First-principles data

1. tetragonal ZnAl$_{2}$Se$_{4}$ (zinc aluminum selenide) (space group P$\bar{4}$2m), neutral Al$_\text{i}$, simulation box of 56 atoms: HSE06 hybrid DFT theoretical maximum gap around the Fermi energy 1.968 eV, theoretical energy of the lowest unoccupied state relative to the highest occupied state 0.000 eV [measured: undoped ZnAl2Se4 (I-4): band gap 3.5 eV (single crystal, 298 K)]
2. tellurobismuthite (dibismuth tritelluride), Ru$_\text{Bi}$, 1 in every 14 substituted: HSE06 hybrid DFT theoretical maximum gap around the Fermi energy 0.662 eV, theoretical energy of the lowest unoccupied state relative to the highest occupied state 0.000 eV [measured: undoped Bi2Te3 (rhombohedral tetradymite, R-3m): band gap 0.13 eV (earlier experiments)]